Calculated properties

PBE run on F1 Nb1 Sb1 (R3m) finished: D(E) averaged from about 0.2 eV below to about 0.2 eV above E_F = 0.435 states/eV per atom, average electron speed at the Fermi level = 4.939 10⁵ m/s
PBE run on Nb (Im-3m) finished: atomic volume = 18.0 Å3/atom; vs lab value: volume 18.07 Å³/atom (diffraction)
PBE run on Na2MoO4 (sodium molybdenum oxide) (I41/amd), point defect Nb_Mo, on 1 of 4 sublattice sites finished: substitution energy = 0.85 eV
PBEsol run on InAl2GaO6 (indium aluminum gallium oxide) (R3) finished: elastic modulus C44 = 91.20 GPa, highest phonon frequency at q = 0 for the cell used in the calculation = 677.8 cm^-1, mixing energy relative to InAl3O6 and InGa3O6 in the R3 structure = 11.16 meV per atom, Hill-averaged Poisson ratio = 0.293, longitudinal wave velocity of the polycrystalline aggregate = 7.813 km s⁻¹, isotropic aggregate V_S = 4.231 km s⁻¹
PBEsol run on GaAlS3 (C2/m), (010) surface, 5.4 Å film (remark: doubtful: the cells may differ in a second way, such as a distortion that only some of them made, so their differences needn't come from the stated change) finished: mean nearest-neighbor separation = 2.239 Å, film thickness t from the outermost nuclear positions = 6.315 Å, shortest interatomic distance d_min = 2.199 Å
r²SCAN+D4 run on InGaSe2 (indium gallium selenide) (R3m), two-dimensional structure, 2 ML finished: calculated smallest direct gap = 1.498 eV
HSE06 run on Ge3 Si1(11-20) surface (P3m1), d_slab = 7.9 Å, hydrogen termination finished: E_vac − E_VBM = 5.11 eV
PBEsol+D3 run on orthorhombic SiSe2, biaxially strained by +1% in the (100) plane finished: calculated largest gap near E_F = 1.653 eV, calculated electronic gap between occupied and empty levels = 1.653 eV; vs lab value: unstrained SiSe2 (phase not stated): band gap 2.4 eV
PBEsol run on Cd5SeTe4 (R3m) finished: lowest optical phonon frequency at Γ (imaginary shown as negative) = 21.18 cm^-1
PET-MAD-S 1.6 (machine-learned potential) run on C1 Hf2 N2 Zr1 (P3m1), point defect S_C, on 1 of 4 sublattice sites finished: substitution energy = 0.55 eV
PBE+D3 run on zinc-blende GaAs (F-43m) finished: atomic volume = 23.5 Å3/atom; vs lab value: volume 22.59 Å³/atom (diffraction)
PBEsol run on La2CuSi3 (P-6m2), Ba substituting for La, 1 in 8 finished: substitution energy = 1.59 eV